DSH predicts that ZnSnO3 (Pnma) has a calculated band gap of 3.82 eV. Measurements on ZnSnO3 (phase not stated) find a band gap of 3.5 eV (1e+20 carriers per cm³).

HISS gives the (10-10) surface plane of Ti6CuTe2 (P-62m) (18.3 Å thick film) a calculated band gap of 0.00 eV.

HISS gives the (10-10) surface plane of In3PAs2 (P-3m1) (10.2 Å thick film) a calculated band gap of 0.00 eV. In the lab, bulk In3PAs2 (alloy, F-43m) shows a band gap of 0.7 eV (0 K, transmission edge and photoluminescence).

hybrid DFT (HSE06) predicts that the (110) surface of Hf5CoZn4 (P4/mmm) (6.8 Å film) has a calculated band gap of 0.00 eV.

DFT (LDA) gives the (10-10) surface plane of Zn3S2Se (P31m) (5.8 Å thick film) a calculated band gap of 2.46 eV.

PBEsol+DMFT gives ReMoAu10 (Imm2) a calculated band gap of 0.00 eV.

hybrid DFT (HSE06) gives the (11-20) surface plane of Mg2Cd3S3Te2 (R3m) (8.5 Å thick film) a calculated band gap of 2.42 eV.

HSE03 predicts that the (110) surface plane of Au2Al (Fm-3m) (17.0 Å thick film) has a calculated band gap of 0.00 eV. Experimentally, bulk Au2Al (phase not stated) has a band gap of 0 eV (metallic, no gap).

DFT-PBEsol gives the (010) surface of Mg2Si (Pnma) (8.3 Å film) a calculated band gap of 0.00 eV. As measured, bulk Mg2Si (cubic, Fm-3m) has a band gap of 0.77 eV.

DFT (r2SCAN) gives the (010) surface of ScZrGe4 (Amm2) (7.6 Å film) a calculated band gap of 0.00 eV.

rVV10 predicts that an ultrathin sheet of ScBr2I (C2/m) (1 monolayer) has a calculated band gap of 2.46 eV.

hybrid DFT (HSE06) predicts that the (110) surface plane of AuO (I4_1/a) (9.6 Å thick film) has a calculated band gap of 0.45 eV.

hybrid DFT (HSE06) predicts that the (001) surface plane of low-temperature orthorhombic NaCN (Pmmn) (14.6 Å thick film) has a calculated band gap of 6.08 eV.

hybrid DFT (HSE06) predicts that the (11-20) surface of Cd4Se3Te (R3m) (6.6 Å film) has a calculated band gap of 2.25 eV.

DFT (LDA) predicts that BaMg (Pmma) has a calculated band gap of 0.00 eV.

B1WC predicts that Cs2BrClF12 (R-3) has a calculated band gap of 4.88 eV.